Simulation summary

1. Mg10Si3O14(OH)4 (Pnn2): r2SCANh bulk modulus B 156 GPa; vs observed: Mg10Si3O14(OH)4 (superhydrous phase B, Pnnm): bulk modulus 132 GPa (300 K)
2. strontianite (SrCO3) (Pnma): revPBE bulk modulus B 50 GPa; vs observed: bulk modulus 58 GPa (strontianite, diamond-anvil direct volume measurement)
3. ZB indium monophosphide: r²SCAN bulk modulus B 68 GPa; vs observed: bulk modulus 71.1 GPa (zincblende, ultrasonic)
4. rock salt rubidium iodide: HSEsol bulk modulus B 11 GPa; vs observed: bulk modulus 10.5 GPa (rock-salt)
5. rock salt europium monotelluride (Fm-3m): r2SCAN+D3 bulk modulus B 37 GPa; vs observed: bulk modulus 35.7 GPa (77.6 K)
6. skutterudite PrRu4P12: rev-vdW-DF2 bulk modulus B 166 GPa; vs observed: bulk modulus 207 GPa (filled skutterudite)
7. siderite (FeCO3) (R-3c): BLYP, under hydrostatic pressure bulk modulus B 92 GPa; vs observed: bulk modulus 117 GPa
8. xenotime-type lutetium(III) phosphate: revPBE bulk modulus B 127 GPa; vs observed: bulk modulus 169.3 GPa (Hill average of elastic constants measured by Brillouin scattering)
9. C15 NbCr2: LDA bulk modulus B 260 GPa; vs observed: bulk modulus 229.4 GPa (experiment quoted from Chu et al. 1995)
10. tetragonal zircon BiVO4 (I41/amd): B3LYP, Reuss's bound, as under hydrostatic pressure bulk modulus B 109 GPa; vs observed: BiVO4 (C2/c): bulk modulus 150 GPa
11. rock-salt PbTe (Fm-3m), on the r2SCAN+rVV10 structure: RPA bulk modulus B 46 GPa; vs observed: bulk modulus 41 GPa (cubic, 293 K, polycrystal average from single-crystal data)
12. zinc blende cadmium monosulfide (F-43m): RPBE bulk modulus B 47 GPa; vs observed: CdS (greenockite, P63mc): bulk modulus 60.7 GPa (single crystal, 298 K, adiabatic, constant electric field)
13. EuO (europous oxide) (Fm-3m): r²SCAN bulk modulus B 105 GPa; vs observed: bulk modulus 92 GPa (single crystal, 78 K, adiabatic)
14. YBCO-124 (Ba2YCu4O8): revPBE+D3 bulk modulus B 110 GPa; vs observed: bulk modulus 118 GPa (powder, neutron diffraction)
15. ulexite (NaCaB5O6(OH)6·5H2O): B3LYP bulk modulus B 30 GPa
16. LaRu4P12 (Im-3): PET-OMat, Reuss's bound at 300 K, on a structure that the potential relaxed and DFT didn't bulk modulus B 150 GPa; vs observed: bulk modulus 172 GPa (powder, high-pressure synchrotron XRD)